DFT results

Task: estimate the PET-MAD-S 1.6 (machine-learned potential) result for ReO3-type MoO3 (space group #221).
Answer: bulk modulus K 211 GPa

Q: What does r²SCAN give for PbZrO3 (space group P4mm)?
A: The CBM effective mass is 0.33 m_e.

Task: estimate the LDA result for monoclinic Pb6S3SeTe2 (space group #12).
Answer: calculated smallest valence-to-conduction band gap at the same k-point 0.172 eV

Q: What does GGA-PBEsol give for tetragonal V2O2Se (space group #109) (lattice parameters set to V2O2Te values)?
A: The net magnetization is 0.4 μB/atom.

Q: What does r²SCAN give for TiO2 (anatase) ([110] axis strained uniaxially by +0.5%)?
A: The calculated bandgap energy is 2.5 eV.
As measured, unstrained TiO2 (anatase, I41/amd) has a band gap of 3.2 eV (bulk value).

Task: estimate the MACE-MPA-0 (machine-learned potential) result for monoclinic Sc2Ti2O7 (space group #12) ([100] axis strained uniaxially by -0.75%).
Answer: volume per atom 13 Å^3/atom

Q: What does PET-OMat-S+D3(BJ) (machine-learned potential) give for trigonal SrAlGeH (space group #156)?
A: The volume per atom is 19 Å^3/atom.

Task: estimate the HSE06@PBE result for tetragonal BaPbHf2O6 (space group #123).
Answer: calculated smallest valence-to-conduction band gap at the same k-point 4.952 eV

Task: estimate the r2SCAN+D3(BJ)-ATM result for TaZrCN (space group P3m1).
Answer: density of states within about 0.2 eV of the Fermi energy 0.678 states/eV per atom and mean Fermi velocity ⟨v_F⟩ 2.939 10⁵ m/s

Q: What does GGA-PBE give for LiInHf2O6 (space group R3)?
A: The calculated smallest valence-to-conduction band gap at the same k-point is 4.256 eV.

Q: What does GGA-PBEsol give for orthorhombic ZrTiO4 (space group #65) ((100) plane strained biaxially by -1.6%)?
A: The unit-cell parameter a is 6.692 Å, the lattice parameter b is 6.599 Å, the c is 3.058 Å, the D_calc is 4.994 g cm⁻³, the nearest-neighbor distance averaged over all atoms is 1.977 Å and the minimum first-shell distance around Ti is 1.959 Å.
Measurements on unstrained ZrTiO4 (orthorhombic, Pbcn) find a density of 5.15 g/cm³ (theoretical density from unit cell).

Task: estimate the HSE06@PBE result for tetragonal Ag2ZnGeS4 (space group #82) ((001) plane strained biaxially by -1.5%).
Answer: calculated bandgap energy 2.1 eV
In experiments on unstrained Ag2ZnGeS4 (phase not stated), the band gap is 2.5 eV (powder).

Task: estimate the rSCAN result for rhombohedral Ge4TeSe3 (space group #160) ([0001] axis strained uniaxially by +3.6%) (remark: doubtful: the k-points may have missed a band edge, or a crossing of bands).
Answer: calculated bandgap energy 0.2 eV

Task: estimate the LDA result for η-Cu2In (space group P63/mmc) (at 2.5 GPa).
Answer: density of states within about 0.2 eV of the Fermi energy 0.192 states/eV per atom

Q: What does GFN1-xTB (tight binding) give for monoclinic SiSn (space group #12)?
A: The polycrystalline shear modulus in the Voigt-Reuss-Hill approximation is 24.81 GPa, the Hill Young's modulus E_H is 66.18 GPa, the ν (Hill average) is 0.334, the empirically estimated Vickers hardness is 3.747 GPa, the longitudinal acoustic velocity (polycrystalline average) is 4.685 km s⁻¹ and the polycrystalline shear wave velocity is 2.341 km s⁻¹.

Q: What does MACE-MPA-0 (machine-learned potential) give for monoclinic TiSiO4 (space group #4) (remark: without LO-TO splitting)?
A: The highest phonon wavenumber at q = 0 (without LO–TO splitting) is 1066 cm^-1.

Task: estimate the BLYP result for triclinic TiSn2HfO8 (space group #2) (remark: doubtful: it includes the strain energy of another functional's geometry).
Answer: heat of formation -2.4 eV/atom

Task: estimate the SevenNet-l3i5 (machine-learned potential) result for orthorhombic FePtPdNi (space group #47) ((010) plane strained biaxially by -1.5%).
Answer: energy difference ΔE with respect to the unstrained lattice 3.702 meV atom⁻¹ and ⟨σ_∥⟩ (tension positive) -2.926 GPa

Task: estimate the LDA result for hcp Re.
Answer: density of states within about 0.2 eV of the Fermi energy 0.876 states/eV per atom and mean Fermi velocity ⟨v_F⟩ 5.453 10⁵ m/s

Task: estimate the GGA-PBEsol result for HfZrTi2O8 (space group Pm) (+1% uniaxial strain along [001]).
Answer: volume per atom 19 Å^3/atom

Q: What does GW (G0W0@PBE) give for SrHfO3 (space group R3m) (at 10 GPa)?
A: The calculated bandgap energy is 5.6 eV.
Measurements on SrHfO3 (cubic perovskite, Pm-3m) at ambient pressure find a band gap of 6.1 eV.

Task: estimate the MACE-MPA-0 (machine-learned potential) result for B20 NiSi (space group P213) (+2.4% uniaxial strain along [111]).
Answer: volume per atom 11 Å^3/atom
Experimentally, unstrained NiSi (Pnma) has a volume of 12.09 Å³/atom (diffraction).

Q: What does GFN1-xTB (tight binding) give for trigonal Al3P2As (space group #156) ((10-10) plane strained biaxially by +1.5%) (remark: without LO-TO splitting)?
A: The highest phonon wavenumber at q = 0 (without LO–TO splitting) is 396 cm^-1.

Task: estimate the SevenNet-l3i5 (machine-learned potential) result for tetragonal KLaIrO4 (space group #107).
Answer: polycrystalline shear modulus in the Voigt-Reuss-Hill approximation 47.94 GPa, Hill Young's modulus E_H 127.2 GPa, single-crystal elastic constant C11 216.6 GPa, single-crystal elastic constant C12 48.08 GPa, single-crystal elastic constant C13 82.98 GPa and single-crystal elastic constant C33 246.4 GPa

Q: What does GGA-PBE give for B2 RuGa (lattice parameters set to RuAl values)?
A: The nearest-neighbor distance averaged over all atoms is 2.601 Å and the mean bond length between the Ga site and its 8 nearest neighbours is 2.601 Å.

Q: What does r2SCAN+rVV10 give for trigonal SnPtS3Se (space group #156) ((0001) plane strained biaxially by -2.4%)?
A: The lowest zone-centre optic mode frequency (negative when imaginary) is 22.21 cm^-1.

Task: estimate the rVV10 result for hexagonal PdSe2 (space group #194).
Answer: volume per atom 22 Å^3/atom
In experiments on PdSe2 (Pbca), the volume is 21.20 Å³/atom (diffraction).

Q: What does GGA-PBE give for rhombohedral Ba3IrMn2O9 (space group #160) (remark: doubtful)?
A: The density of states within about 0.4 eV of the Fermi energy is 0.299 states/eV per atom and the spin polarisation near the Fermi level is -47.87 %.

Q: What does GGA-PBE give for rhombohedral MgZnO2 (space group #166) ((0001) plane strained biaxially by -1%)?
A: The CBM effective mass is 0.27 m_e.

Q: What does r2SCAN+D3(BJ) give for tetragonal BaSrTi2O6 (space group #123) ([001] axis strained uniaxially by -0.5%)?
A: The CBM effective mass is 0.62 m_e.

Q: What does PET-OMAD-S (machine-learned potential) give for SnGe2N4 (space group Imma)?
A: The bulk modulus K is 201 GPa.

Task: estimate the rev-vdW-DF2 result for TaW5Mo2 (space group Pm) (+2% biaxial strain in the (010) plane).
Answer: density of states within about 0.2 eV of the Fermi energy 0.436 states/eV per atom